{"compound": "PbRuO3", "space_group": "P21/m", "system": "at 2 GPa", "method": "HSE06+D3", "lattice parameter a [angstrom]": 6.504, "cell parameter along the b axis [angstrom]": 3.139, "c [angstrom]": 6.538, "ρ [g cm⁻³]": 9.232, "mean distance to the closest neighbouring atom [angstrom]": 2.028, "shortest Pb nearest-neighbour distance [angstrom]": 2.315}
{"compound": "Mn2Rh3Sb", "space_group": "P-3m1, No. 164", "system": "(0001) plane strained biaxially by -3%", "method": "PBEsol", "average of the two in-plane principal stresses (tension taken as positive) [GPa]": -11.26}
{"compound": "YSb2", "space_group": "P4/nmm, No. 129", "system": "constrained to the USb2 lattice", "method": "HSEsol", "calculated bandgap energy [eV]": 0.0}
{"compound": "AgScSiSe4", "space_group": "I-4", "method": "r²SCAN", "electron effective mass m* [m_e]": 0.79}
{"compound": "FeSnPb", "space_group": "Ima2", "method": "r²SCAN", "density of electronic states g(E) within roughly 0.2 eV on either side of the Fermi level [states/eV per atom]": 0.542, "spin polarization near the Fermi level [%]": -21.15, "maximum local spin moment [Bohr magnetons]": 2.554}
{"compound": "MnCoGe", "space_group": "Pnma, No. 62", "system": "sheared by +1.12% between the [100] and [001] axes", "method": "PBEsol", "net magnetization [Bohr magnetons per atom]": 1.2, "lab value": "unstrained MnCoGe (Pnma): saturation moment per atom = 1.387 μB (polycrystal, 5 K, SQUID magnetometry)"}
{"compound": "TiNbF6", "space_group": "Fm-3m, No. 225", "method": "r²SCAN", "lattice parameter a [angstrom]": 8.045, "ρ [g cm⁻³]": 3.250}
{"compound": "Ir2NiCuAl4", "space_group": "Amm2, No. 38", "method": "HSE06", "mean atomic volume [Å^3/atom]": 13}
{"compound": "Ti4MoGeSi2", "space_group": "Imm2, No. 44", "system": "+2.4% (001) biaxial strain, out-of-plane dimension fixed", "method": "HISS", "density of electronic states g(E) within roughly 0.2 eV on either side of the Fermi level [states/eV per atom]": 0.453, "energy difference ΔE with respect to the unstrained lattice [meV per atom]": 18.04, "average of the two in-plane principal stresses (tension taken as positive) [GPa]": 7.667}
{"compound": "MnRhAs", "space_group": "P-62m", "system": "spins parallel", "method": "PBEsol", "lattice parameter a [angstrom]": 6.401, "c [angstrom]": 3.587, "ρ [g cm⁻³]": 9.111, "mean distance to the closest neighbouring atom [angstrom]": 2.460, "lab value": "MnRhAs (P-62m): a = 6.482, c = 3.714 Å (diffraction)"}
{"compound": "C6H16Al2Cl4N2", "space_group": "P-1, No. 2", "system": "0.5 GPa", "method": "HSE06+D3(BJ)", "electron effective mass m* [m_e]": 0.97}
{"compound": "WNi2Si2", "space_group": "I4/mmm, No. 139", "method": "HSE06", "calculated bandgap energy [eV]": 0.0}